Simulation summary

crystal  space group  case  method  volume [Å³ per atom]  measured
In4B2Sb3As3  P-4m2  -  PET-MAD-S 1.6 (machine-learned potential)  25.6  -
InMoHf2  P4/mmm  -  r²SCAN  19.9  -
PbSn3Ru2  Fmm2  -  optB86b-vdW  20.2  -
Si3Mo2C2N3  R3m  16 GPa  r²SCAN  8.4  -
SnNd2LaO  P4/mmm  -  HSE06  24.7  -
ZnCa4O5  I4  +1% (001) biaxial strain  MACE-MPA-0 (machine-learned potential)  13.6  -
BiFeO3  P4mm  -1.2% uniaxial strain along [110]  rev-vdW-DF2  13.1  unstrained BiFeO3 (R3c): volume = 12.46 Å³/atom (298 K, diffraction)
Ta2HfGe2  P4/mbm  +1% uniaxial deformation along [110]  GGA-PBEsol  16.9  -